Simulation summary

| compound | symmetry | case | functional | volume per atom [A^3/atom] | experiment |
|---|---|---|---|---|---|
| YScAlN<sub>3</sub> | Amm2, orthorhombic | at 12 GPa | MACE-MPA-0 (machine-learned potential) | 11.4 | - |
| TiWRu3Ni3 | Pmm2 | - | PBE | 13.2 | - |
| Sb<sub>2</sub>S<sub>3</sub> (antimony trisulfide) | P-3m1, trigonal | - | PET-OMat-S+D3(BJ) (machine-learned potential) | 24.1 | Sb2S3 (Pnma): volume = 24.25 Å³/atom (diffraction) |
| GaAlP<sub>2</sub> | P-4m2, tetragonal | - | PET-OMat-S (machine-learned potential) | 20.9 | - |